Calculated properties

1. Sr6Bi3O (Cmc21): r²SCAN+rVV10 cell volume per atom 39.1 A^3/atom
2. MgHg12 (Im-3): r²SCAN+rVV10 cell volume per atom 23.8 A^3/atom
3. Y$_3$TlO$_6$ (R$\bar{3}$): HSE06 cell volume per atom 14.8 A^3/atom
4. Ga$_2$Cu$_2$Te$_3$S (C2): r2SCAN cell volume per atom 24.9 A^3/atom
5. ThSrN$_2$ (R$\bar{3}$m): r2SCAN cell volume per atom 18.3 A^3/atom
6. K$_2$GeSe$_3$ (P$\bar{1}$): HSE06+D3 cell volume per atom 29.4 A^3/atom
7. Al$_4$Ga$_{11}$YP$_{16}$ (I$\bar{4}$2m), spin-paired calculation: r²SCANh cell volume per atom 20.9 A^3/atom
8. Cu$_3$Th (Pmmn): r2SCAN cell volume per atom 17.4 A^3/atom
9. α-NaOH (Cmcm): r2SCAN cell volume per atom 10.5 A^3/atom; vs observed: NaOH (P21/m): volume = 10.98 Å³/atom (diffraction)
10. CuCaSeF (P4/nmm): r2SCAN cell volume per atom 16.3 A^3/atom
11. Zn$_4$Cu$_7$Ge (P$\bar{1}$): r²SCAN+rVV10 cell volume per atom 12.3 A^3/atom
12. CaGdMg2 (Fm-3m): r²SCAN+rVV10 cell volume per atom 29.2 A^3/atom